[PBE0] Co4Nb2O9 (P-3c1) (remark: in its own antiferromagnetic order): magnetization M = 0.00 μB per atom
[r2SCAN+D3] cubic V (Im-3m): bulk modulus B0 = 201 GPa; vs measured: bulk modulus = 162 GPa
[B3LYP] double perovskite NbAlSr2O6: E_form = -3.28 eV atom⁻¹
[vdW-DF2] hcp Ho (remark: 4f moments left out): magnetization M = 0.00 μB per atom; vs measured: saturation moment per atom = 10.34 μB (extrapolated to 0 K)
[DD-RSH-CAM with spin-orbit coupling] scheelite-type WBaO4 (I41/a), r2SCAN-optimized structure: calculated Eg (direct) = 8.29 eV
[LDA] rock-salt PbTe (Fm-3m): static relative permittivity = 193.0; vs measured: static permittivity = 412
[vdW-DF3-opt2] rock-salt SrSe (Fm-3m): frequency of the q = 0 transverse optical mode = 138 cm-1; vs measured: zone-centre TO phonon = 141 cm⁻¹
[PET-OMATPES (a learned potential that was trained on r2SCAN), at its own relaxed structure and not DFT's] tetragonal AuI (P42/ncm): cell volume per atom = 34.3 Å³ per atom; vs measured: volume = 32.48 Å³/atom (diffraction)
[OFR2] rhombohedral PtTe (R-3m): E_form = -0.37 eV atom⁻¹
[mBJ] Ba5Nb4O15 (P-3m1), on the r2SCAN structure: calculated Eg (direct) = 3.52 eV; vs measured: smallest direct gap = 3.9 eV (powder, diffuse reflectance)
[optB86b-vdW] orthorhombic SnCd2O4 (Pbam): lattice parameter a = 5.612 Å, unit-cell parameter b = 9.968 Å, length of lattice vector c = 3.215 Å; vs measured: a = 5.546, b = 9.888, c = 3.193 Å (diffraction, on the paper's own axes)
[r2SCAN0] Hg7InS6Cl5 (P-1): lattice parameter a = 7.469 Å, unit-cell parameter b = 10.660 Å, length of lattice vector c = 13.899 Å, unit cell angle ∠(b, c) = 109.69 degrees, unit-cell angle β = 105.81 degrees, unit cell angle ∠(a, b) = 93.11 degrees
[PBE0] mullite-type Mn2BiO5: lattice parameter a = 7.603 Å, unit-cell parameter b = 8.511 Å, length of lattice vector c = 5.730 Å; vs measured: a = 7.53, b = 8.528, c = 5.754 Å (orthorhombic Pbam, phase P1 (magnetic ground state), 10 K, synchrotron powder XRD, on the paper's own axes)
[r2SCAN+D4] matlockite-type PbBrF: cell volume per atom = 22.2 Å³ per atom; vs measured: volume = 22.10 Å³/atom (diffraction)
[HSE06] hexagonal Laves phase Ru2Gd: cell volume per atom = 17.9 Å³ per atom
[MS2] szomolnokite (FeSO4·H2O) (C2/c): E_form = -1.23 eV atom⁻¹; vs measured: formation enthalpy = -297.3 kcal/mol for FeSO4(H2O) (szomolnokite)